Formula  Symmetry  Functional  Volume [Å³ per atom]  expt.
trigonal Al51Cr7Ca4  P-3m1  r²SCAN  16.6  -
monoclinic Al2GaCa8  C2/m  r²SCAN  31.8  -
CrNi2Rh3  Cmmm  r²SCAN  12.7  -
orthorhombic PtAgSbS3  P2_12_12_1  r²SCAN  22.2  -
La2Pd3InSn4  P-4m2  r²SCAN  23.6  -
TlNp2Br8  P-1  r2SCAN+rVV10  29.9  -
tetragonal RuMn3Y2Si4  P-4m2  r²SCAN  16.6  -
Sc4Zr2S9  P-3c1  r²SCAN  21.3  -
tetragonal GaRuSc4  P4/mmm  r²SCAN  20.1  -
triclinic C16H14CdN6S4  P-1  r2SCAN+rVV10  12.3  volume = 12.82 Å³/atom (293 K, diffraction)
orthorhombic AgIr4La6  Cmcm  r²SCAN  28.4  -
AgSn5  Cmmm  r²SCAN  26.2  -